Computed values

1. CaCo2P2 (I4/mmm): r²SCAN electronic density of states near the Fermi level (within about 0.2 eV) 0.427 states/eV per atom, spin polarization P close to the Fermi level 20.84 %, largest single-site spin moment (m_max) 0.735 μ_B [measured: ordered moment 0.32 μB (collapsed tetragonal, powder, for Co, neutron diffraction)]
2. InAl4P5 (R3m), on the lattice of InGa4P5: HSE computed direct band gap 2.833 eV
3. LaPdGeO (P4/nmm): r²SCAN volume per atom 18.1 Å³/atom
4. InAl4P4Sb (R3m), -1.5% uniaxial strain along [11-20]: HSE computed E_gap 0.73 eV
5. ZnAlAsTe (R3m): GGA-PBEsol (remark: doubtful) static k value 11.9
6. BaLaAu2Sn2 (P-3m1): SevenNet-0 (machine-learned potential) volume per atom 29.4 Å³/atom
7. In3Al2SbAs4 (R3m): DFT-LDA computed E_gap 0.00 eV
8. SrSbO3 (R-3): GGA-PBEsol me* 0.39 m₀
9. SnHgSeTe (P-6m2): r2SCAN+rVV10 electronic density of states near the Fermi level (within about 0.2 eV) 0.160 states/eV per atom
10. Mo2C (P-31m): TM volume per atom 12.4 Å³/atom
11. Cu2ZnSiSe2Te2 (Fmm2), +2% uniaxial strain along [001]: r²SCAN distance from copper to the furthest atom in its first coordination sphere 2.556 Å, average transverse strain -0.712 %
12. Nb2WSi6 (C222): PBEsol+DMFT largest lasting magnetic moment of any d shell in the paramagnetic regime 0.083 μ_B, largest unscreened (instantaneous) d-shell local moment 1.708 μ_B, quasiparticle mass enhancement 1/Z 1.047